[vdW-DF-cx] HfZnZr4 in P4/mmm: computed energy band gap = 0.00 eV
[r2SCAN] CdO5RhSr2 in Immm, (001) in-plane biaxial strain of -1.5%: computed energy band gap = 0.00 eV
[HSE06] P4V in C2/c: computed energy band gap = 0.00 eV
[DD-RSH-CAM] O6Pb2SbY in Fm-3m, at the lattice parameters of Ba2YSbO6: computed energy band gap = 4.29 eV
[HSE06] Sr6TeS4Se in C2/m, at 2 GPa: computed energy band gap = 2.87 eV
[LDA] Ti2Ag in I4/mmm, -0.75% uniaxial strain along [001]: computed energy band gap = 0.00 eV
[HSE06] Bi2O3 in P-42_1c, ε = +1% along [110], all other strain components zero: computed energy band gap = 2.84 eV [expt.: Bi2O3 (P-421c): optical gap 2.27 eV (from a Tauc plot for an indirect gap, at an unstated temperature, by diffuse reflectance, on a powder)]
[revPBE0] Mg8SSe7 in P3m1, (0001) in-plane biaxial strain of -3%: computed energy band gap = 4.48 eV
[r2SCAN] Sr3NiSb2O9 in P-3m1: computed energy band gap = 0.92 eV
[OFR2] Ca2HfIr4Nb3 in C222: computed energy band gap = 0.00 eV
[SOGGA11] Ga6InP6Sb in R3m: computed energy band gap = 0.00 eV
[PBEsol+DMFT] Co7Mn in Fm-3m, (001) in-plane biaxial strain of +1%: computed energy band gap = 0.00 eV